Calculations on CsRbO [#160] with HSE06 yield a calculated bandgap energy of 1.9 eV.
With r2SCAN, we obtain for EuMgAs2 [#194] a calculated bandgap energy of 0.0 eV.
Calculations on Na3LaSb2 [#31] with r2SCAN+rVV10 yield a calculated bandgap energy of 1.1 eV.
With r2SCAN, we obtain for PbFe4SbO8 [#1] a calculated bandgap energy of 0.3 eV.
With HSEsol, we obtain for Hg3Te2S [Imm2] a calculated bandgap energy of 0.0 eV.
With HSE06, we obtain for CaMg4CdP4 [#164] a calculated bandgap energy of 1.7 eV.
Calculations on Hg2PtI6 [P21/c] with HSE06 yield a calculated bandgap energy of 1.5 eV.
With HSE06, we obtain for CuBe2AlSe4 [#121] a calculated bandgap energy of 3.0 eV.
With r2SCAN, we obtain for K2AgCuSe2 [#115] a calculated bandgap energy of 0.8 eV.
With HSE06, we obtain for Na2MgIn2S5 [R3m] a calculated bandgap energy of 1.2 eV.
Calculations on Cu2FeCrO4 [#166] with r2SCAN+U yield a calculated bandgap energy of 0.9 eV.
With PBE, we obtain for LiRuGe [#129] a calculated bandgap energy of 0.0 eV.
With r2SCANh, we obtain for Ca2LuTaO6 [P21/c] a calculated bandgap energy of 5.4 eV.
Calculations on CsNaHfF6 [#38] with HSE06 yield a calculated bandgap energy of 7.4 eV.
Calculations on PdCl2 [#12] with HSE06 yield a calculated bandgap energy of 2.3 eV.
Calculations on Mg3WO6 [R3] with HSE06 yield a calculated bandgap energy of 4.8 eV.
With r2SCAN+U, we obtain for K7Co8O16 [P4mm] a calculated bandgap energy of 0.0 eV.
Calculations on LiBe2AlTe4 [I-42m] with HSE06 yield a calculated bandgap energy of 2.8 eV.
With r2SCAN+rVV10, we obtain for LiFeCl3 [Amm2] a calculated bandgap energy of 0.4 eV.
With r2SCAN, we obtain for Cu2Be3Se4 [P-4m2] a calculated bandgap energy of 2.0 eV.
With r2SCAN, we obtain for CsLuTa2O7 [#146] a calculated bandgap energy of 4.7 eV.
Calculations on MnGa2S4 [I-4] with PBE yield a calculated bandgap energy of 1.6 eV. In experiments on it, the band gap is 3.47 eV (single crystal, in the basal plane, spectroscopic ellipsometry).
With DD-r2SCANH with spin-orbit coupling, we obtain for LiIO3 [#173] a calculated bandgap energy of 6.6 eV. Experiment gives it an optical gap of 4.0 eV (single crystal, approximate one-photon absorption edge).
With r2SCAN, we obtain for Na2HgHfF8 [#16] a calculated bandgap energy of 4.0 eV.